MoRu2Co (space group P-6m2), (11-20) surface, 5.4 Å film; HSE06; calculated energy band gap: 0.00 eV
FeMoO4Cl (space group P4/nmm), 2D sheet, 1L; TASK (remark: not the ground state); calculated energy band gap: 2.47 eV
RhAg2Zn5 (space group I4/mmm), (100) surface, 3.9 Å film; r²SCAN; calculated energy band gap: 0.00 eV
Ag2SnSe3(010) surface (space group Fdd2), 19.2 Å thick; HSE06; calculated energy band gap: 1.02 eV; vs experiment: bulk Ag2SnSe3 (phase not stated): band gap = 0.81 eV (293 K, photoelectric gap, photoconductivity)
La6SbTe3S2(010) surface (space group C2/m), 19.6 Å thick; PBEsol; calculated energy band gap: 0.00 eV
Ta7Se12 (space group C2/m), sheet, 1 layer; HISS; calculated energy band gap: 0.00 eV
V4Rh (space group C2/m), (001) surface, 10.5 Å film; HSE06; calculated energy band gap: 0.00 eV
TiTaW2 (space group F-43m), (110) surface, 9.0 Å film; PBEsol; calculated energy band gap: 0.00 eV
PdNiGeSi(010) surface (space group Pmc2_1), 11.8 Å thick; PBEsol; calculated energy band gap: 0.00 eV
ordered Mg0.25Zn0.75O (space group I4/mmm); mBEEF; calculated energy band gap: 2.04 eV; vs experiment: Mg0.25Zn0.75O (alloy, wurtzite, P63mc): band gap = 3.8 eV (film, 300 K, optical absorption)
LaPdBi2 (space group P4/nmm), (101) surface, 8.4 Å film; r2SCAN+SOC; calculated energy band gap: 0.00 eV
WMoC(10-10) surface (space group P-3m1), 5.3 Å thick; r²SCAN; calculated energy band gap: 0.00 eV
TiW(010) surface (space group Cmme), 9.1 Å thick; r²SCAN; calculated energy band gap: 0.00 eV
Ca2Hf3O8 (space group C2/m); HSE06; calculated energy band gap: 5.86 eV
CoNi2Al2 (space group I4/mmm); LDA; calculated energy band gap: 0.00 eV
Sb2SSeTe (space group C2/m), sheet, 1 layer; HSE06+D3(BJ); calculated energy band gap: 0.87 eV